Computed values

Experimentally, Pt3Ti (Pm-3m) has a work function of 5.02 eV (single crystal, (111) face, ultraviolet photoelectron spectroscopy). We ran r2SCAN on Cu3Au-type Pt3Ti(221) and found that its vacuum work function is 4.8 eV. When LaSi2(11-20) (P6/mmm) is calculated with r2SCAN, the vacuum work function is 3.5 eV. We ran r2SCAN on CoGe2Th(001) (Cmcm) (without spin polarization) and found that its vacuum work function is 4.0 eV. We ran r2SCAN on Co2Ir3(0001) (R-3m) and found that its vacuum work function is 5.4 eV.